{"formula": "HgGa4Sb4Te", "sg": "Cm, #8", "xc": "r2SCAN+rVV10", "bulk modulus K [GPa]": 52}
{"formula": "BaGa2Se2S2", "sg": "Cccm", "xc": "r2SCAN+rVV10", "bulk modulus K [GPa]": 34}
{"formula": "Ba8V2ON8", "sg": "P-1, #2", "case": "no spin", "xc": "r2SCAN+rVV10", "bulk modulus K [GPa]": 52}
{"formula": "Hf2ZrAs", "sg": "Cmcm, #63", "xc": "r2SCAN", "bulk modulus K [GPa]": 131}
{"formula": "Ti2BeSi2", "sg": "C2/m, #12", "xc": "r2SCAN", "bulk modulus K [GPa]": 150}
{"formula": "SrNiP", "sg": "P-6m2, #187", "xc": "r2SCAN", "bulk modulus K [GPa]": 85}
{"formula": "geikielite (magnesium titanate)", "xc": "r2SCAN+U", "bulk modulus K [GPa]": 179, "experimental value": "bulk modulus = 161 GPa (single crystal, high-pressure single-crystal X-ray diffraction)"}
{"formula": "Y2ZrO5", "sg": "Cmcm", "xc": "r2SCAN", "bulk modulus K [GPa]": 150}
{"formula": "CdZnO2", "sg": "I-42d", "xc": "r2SCAN", "bulk modulus K [GPa]": 126}
{"formula": "RbWOBr4", "sg": "C2/m, #12", "xc": "r2SCAN", "bulk modulus K [GPa]": 20}
{"formula": "PdIn31Sn16Se16", "sg": "P2, #3", "xc": "r2SCAN+rVV10", "bulk modulus K [GPa]": 42}
{"formula": "HgSn3SbAs", "sg": "P21/m, #11", "xc": "r2SCAN+rVV10", "bulk modulus K [GPa]": 54}